First-principles data

Compound & Symmetry & Case & Method & Remark & Result & measured \\
\hline
TaIrSn & F-43m & - & WC & - & computed energy gap 0.9 eV & optical gap = 2.4 eV (diffuse reflectance) \\
W$_4$Pt & #166 & - & LDA & doubtful: it includes the strain energy of another functional's geometry & formation energy from the elements 0.2 eV per atom & - \\
Rb$_2$CaMgF$_6$ & #225 & - & PBEsol0 & - & computed energy gap 9.8 eV & - \\
As2SSe2 & R-3m & -2.25% biaxial strain in the (0001) plane & PBE0-1/3 & - & computed energy gap 1.8 eV & unstrained As2SSe2 (amorphous): optical gap = 1.62 eV (298 K, glass; edge at 15% transmission, 0.178 cm thick (absorption about 8 cm-1), optical transmission) \\
Cu$_2$PbTe$_3$ & #44 & - & r2SCAN & without LO-TO splitting & highest phonon wavenumber at q = 0 (without LO–TO splitting) 172 cm⁻¹ & - \\
vanadium(IV) oxide(R) & - & - & PBEsol+DMFT & - & max. long-lived d moment (PM state) 0.614 Bohr magnetons; largest instantaneous d-shell moment m$_{inst}$ 1.571 Bohr magnetons; mass enhancement m*/m 1.954 & - \\
BaLaZn$_2$Sn$_2$ & #164 & - & PBEsol & - & mass density 6.404 g/cm³; mean nearest-neighbour (NN) spacing 2.908 Å; length of lattice vector a 4.568 Å; unit cell dimension c 9.245 Å; mean La-site bond distance (CN = 12) 3.317 Å & - \\
HfO2 & P-3m1 & - & HSE06+D3(BJ) & - & computed energy gap 6.1 eV & HfO2 (phase not stated): band gap = 5.5 eV \\